| Compound | Space group | Method | Second-order elastic constant C33 [GPa] | Second-order elastic constant C44 [GPa] | Second-order elastic constant C66 [GPa] | measured |
|---|---|---|---|---|---|---|
| cubic perovskite caesium lead chloride | - | DFT-PBE | 48.8 | 5.2 | 5.2 | C44 5.04 GPa (by ultrasound) |
| rock-salt NaF | Fm-3m | r²SCAN+D3 | 130 | 29.0 | 29.0 | C44 28.22 GPa (NaCl type, single crystal, 300 K, adiabatic) |
| GdVO4 (gadolinium orthovanadate) | I41/amd | revPBE+D3 | 283 | 42.1 | 12.1 | - |
| CeSn3 | Pm-3m | BEEF-vdW | 81.1 | 38.8 | 38.8 | - |
| elemental bismuth-I | - | revPBE | 19.3 | 6.7 | 19.5 | C33 37.9 GPa (290 K, ultrasonic pulse echo overlap), C44 11.23 GPa (single crystal, 295 K), C66 17.65 GPa (trigonal, single crystal) |
| SmAlO3 | Pnma | vdW-DF2 | 346 | 131 | 139 | - |
| fluorite-type strontium dichloride | - | vdW-DF2 | 68.9 | 8.4 | 8.4 | C44 9.45 GPa (fluorite, single crystal, 300 K, ultrasonic) |
| tetragonal WSi2 | I4/mmm | vdW-DF-cx | 549 | 206 | 210 | C33 552.3 GPa, C44 211.6 GPa, C66 217.5 GPa |
| GdPdBi | F-43m | r²SCANh | 142 | 43.2 | 43.2 | - |
| NbIr | P4/mmm | vdW-DF3-opt2 | 459 | 139 | 49.7 | - |
| EuB6 | Pm-3m | revPBE+D3 | 458 | 66.7 | 66.7 | C44 60 GPa (single crystal, 200 K, ultrasonic) |
| triclinic cupric tungstate | - | DFT-r2SCAN | 196 | 78.2 | 74.6 | - |